Calculated properties

formula & symmetry & theory & mean atomic volume [Å³/atom] & experiment \\
\hline
Ti$_{3}$Rh$_{4}$Sn & Pmma, No. 51 & r2SCAN & 15.2 & - \\
Sm2Zn17 & P63/mmc & r2SCAN & 15.7 & Sm2Zn17 (R-3m): volume = 16.31 Å³/atom (diffraction) \\
Rb5NbO4F2 & Amm2 & r2SCAN & 22.7 & - \\
C$_{5}$H$_{5}$CdIN$_{6}$O & P2$_{1}$/c, No. 14 & r2SCAN+rVV10 & 14.0 & volume = 14.42 Å³/atom (296 K, diffraction) \\
Cs$_{2}$PbI$_{3}$Cl & Immm, No. 71 & r2SCAN+rVV10 & 48.1 & - \\
Fr2RbCeCl6 & Fm-3m & r2SCAN+U & 40.0 & - \\
Sc$_{6}$NiIr$_{5}$ & Cmmm, No. 65 & r2SCAN & 16.4 & - \\
La$_{3}$Co$_{2}$Si$_{2}$N$_{3}$ & I4/mmm, No. 139 & r2SCAN & 15.8 & - \\